HfCo2Si (P4/mmm), (110) surface, 7.9 Å film by PBE -> E_vac − EF 3.9 eV
NbP(110) surface (I4₁md), 7.0 Å thick layer by PBEsol -> E_vac − EF 4.0 eV
Ni2In3 (P-3m1), (0001) surface, 10.7 Å film by PBE -> E_vac − EF 4.1 eV
WC-type MoN(112̄0) surface, 4.3 Å thick layer by PBE -> E_vac − EF 4.1 eV; vs experiment: MoN (phase not stated): work function = 5.33 eV (capacitor top electrode material)
TiTaGe₂Si₂(110) surface (F222), 8.5 Å thick layer by PBEsol -> E_vac − EF 4.3 eV
NiCu₃(112̄0) surface (R3̄m), 4.9 Å thick layer by r2SCAN -> E_vac − EF 4.4 eV
CoCu2 (Fm-3m), (111) surface, 12.8 Å film by PBEsol (remark: doubtful: the cells may differ in a second way, such as a distortion that only some of them made, so their differences needn't come from the stated change) -> E_vac − EF 3.8 eV
MnP-type NiSi(100) surface, 7.7 Å thick layer by PBE -> E_vac − EF 4.8 eV; vs experiment: NiSi (Pnma): work function = 4.82 eV
RhTe₂(100) surface (Pnnm), 8.1 Å thick layer by PBE -> E_vac − EF 4.6 eV
MnFeNi(110) surface (I4mm), 6.9 Å thick layer by r2SCAN+rVV10 (remark: doubtful) -> E_vac − EF 4.5 eV
GeSb₂Se₄ (R3m), freestanding sheet, 1L nanosheet by rVV10 (remark: doubtful) -> E_vac − EF 5.8 eV
Co₂NiSi₆(101̄0) surface (P3̄m1), 13.1 Å thick layer by PBE -> E_vac − EF 4.7 eV
BiSbTe3, neutral Bi vacancy in a sheet, 20-atom cell by r2SCAN+rVV10 (remark: doubtful: the cell, or its vacuum, may be too small for this result) -> E_vac − EF 4.7 eV
IrCu(110) surface (P4/mmm), 15.0 Å thick layer by PBEsol -> E_vac − EF 5.3 eV
NiH (Fm-3m), (001) surface, 9.2 Å film by PBEsol -> E_vac − EF 5.0 eV
6R-CaGe₂(112̄0) surface (R3̄m), 8.0 Å thick layer by LAK -> E_vac − EF 3.7 eV
La₂Ni₂In(100) surface (P4/mbm), 7.5 Å thick layer by PBEsol -> E_vac − EF 2.7 eV
C54 TiSi2 (Fddd), (010) surface, 6.1 Å film by PBE -> E_vac − EF 4.7 eV; vs experiment: TiSi2 (Fddd): work function = 4.53 eV (photoemission in ultrahigh vacuum)
pyrite-type AuSb₂(001) surface, 13.3 Å thick layer by r2SCAN+rVV10 -> E_vac − EF 4.6 eV
orthorhombic NiGe(001) surface, 8.6 Å thick layer by PBEsol -> E_vac − EF 4.6 eV
TaS₂, freestanding sheet by PBEsol -> E_vac − EF 5.9 eV
PdNiSi₂(100) surface (P2₁), 9.0 Å thick layer by LDA -> E_vac − EF 5.0 eV
rock-salt NbC(001) surface (Fm3̄m), 13.5 Å thick layer by PBEsol -> E_vac − EF 3.9 eV; vs experiment: NbC (Fm-3m): work function = 4.1 eV
Ni₃Sn₂Bi₂(001) surface (C2/m), 5.2 Å thick layer by PBEsol -> E_vac − EF 4.2 eV
TiSe (Pnma), (001) surface, 15.7 Å film by LDA -> E_vac − EF 4.1 eV
alpha-Sn(111) surface, 15.1 Å slab, dangling bonds saturated with H by PBEsol+D3 (remark: doubtful) -> E_vac − EF 4.4 eV
LaMnAs(100) surface (P4/nmm), 6.0 Å thick layer by r2SCAN+rVV10 (remark: doubtful) -> E_vac − EF 2.7 eV
NiAs-type CrSb(112̄0) surface (P6₃/mmc), 4.0 Å thick layer by r2SCAN -> E_vac − EF 5.4 eV
LiPd₂Cu(110) surface (Fm3̄m), 6.4 Å thick layer by r2SCAN -> E_vac − EF 4.5 eV
Cr₂VTe₄(001) surface (C2/m), 12.3 Å thick layer by PBE -> E_vac − EF 4.8 eV
TaMoSe4 (C2/m), sheet, 2 layers by PBE+D3(BJ) -> E_vac − EF 5.4 eV
rock-salt YSe(001) surface, 8.5 Å thick layer by optB86b-vdW -> E_vac − EF 2.8 eV